Simulation summary

| crystal | space group | system | functional | result | expt. |
|---|---|---|---|---|---|
| antiperovskite Fe3PtN | - | - | GGA-PBEsol | lowest zone-center optical phonon frequency (negative if imaginary) 143.5 cm^-1 | - |
| tetragonal HfO2 | - | +2.4% (100) biaxial strain | SCAN+rVV10 | total energy per atom referenced to zero strain 10.39 meV per atom; ⟨σ∥⟩ (tension positive) 6.210 GPa | - |
| half-Heusler ZrCoSb | - | - | GGA-PBEsol | ΔHf -0.82 eV/atom | - |
| CsLaS2O8 | #164 | - | HSE06 hybrid DFT | volume 20.2 Å³ per atom | CsLaS2O8 (P21/c): volume 15.53 Å³/atom (diffraction) |